| compound | symmetry | case | functional | remark | result | experimental value |
|---|---|---|---|---|---|---|
| rhombohedral Mn3SeO6 | R-3 | - | CHGNet 0.3.0 (machine-learned potential) | - | elastic constant C44 40.00 GPa; Poisson's ratio (Hill average) 0.359; longitudinal speed of sound in a polycrystal 6.133 km/s; transverse speed of sound in a polycrystal 2.879 km/s; elastic Debye temperature 423.5 K | - |
| tetragonal CdO | P42/mnm | - | PBEsol | - | shear modulus (Hill average) 15.06 GPa; Young's modulus (Hill average) 42.91 GPa; elastic constant C11 96.64 GPa; elastic constant C12 83.72 GPa; elastic constant C13 99.86 GPa; elastic constant C33 161.5 GPa | - |
| hexagonal TiNbN2 | P-6m2 | +3% uniaxial strain along [0001] | PBEsol | - | lattice constant a 2.920 Å; lattice constant c 5.455 Å; density 6.958 g/cm³; mean distance to the nearest neighbour 2.161 Å; shortest distance from Nb to its first shell of neighbours 2.183 Å; longest distance from Nb to its first shell of neighbours 2.183 Å | - |
| ScAlO3 | R3c | at 6 GPa | LDA | - | volume 9.1 Å³/atom | ScAlO3 (Pnma) at ambient pressure: volume = 9.30 Å³/atom (diffraction) |
| ZrTi2NiSi4 | Pm | - | LDA | - | density of states within about 0.2 eV of the Fermi level 0.585 states/eV per atom | - |
| cubic TiGe | F-43m | - | HSE06 | - | theoretical band gap 0.71 eV | - |
| orthorhombic Ti2NbCN2 | Imm2 | - | WC | - | theoretical band gap 0.00 eV | - |
| tetragonal TiO2 | P42/nmc | on the lattice of ZrO2 | PBEsol | without LO-TO splitting | top optical phonon 567 cm-1 | unstrained TiO2 (rutile, P42/mnm): highest zone-centre phonon = 24.78 THz (B2g mode, Raman scattering) |